DFT results

Sc2ZrTiCo4 (space group No. 123), under biaxial strain of +3.6% in the (100) plane
functional: r2SCAN+rVV10
remark: doubtful
volume: 15.7 Å³ per atom

Sn4B2TeSe (space group P-6m2)
functional: PBEsol
volume: 20.2 Å³ per atom

Pd7In (space group No. 139), at a pressure of 2.5 GPa
functional: PBEsol
volume: 14.9 Å³ per atom

C2H8FN4O4P (space group No. 9), at a pressure of 3 GPa
functional: r2SCAN+D3(BJ)-ATM
volume: 8.1 Å³ per atom
observed: C2H8FN4O4P (Cc) at ambient pressure: volume = 9.40 Å³/atom (120 K, diffraction)

Li2CuPS4 (space group I-42m)
functional: PBEsol
volume: 18.2 Å³ per atom

Ta3ZrW2C3 (space group No. 156)
functional: PBEsol
volume: 13.5 Å³ per atom

CoSn2Si2 (space group No. 12)
functional: r2SCAN
volume: 18.5 Å³ per atom

Nb8Au (space group I4/mmm), +1% biaxial strain in the (001) plane
functional: HSE06
volume: 17.9 Å³ per atom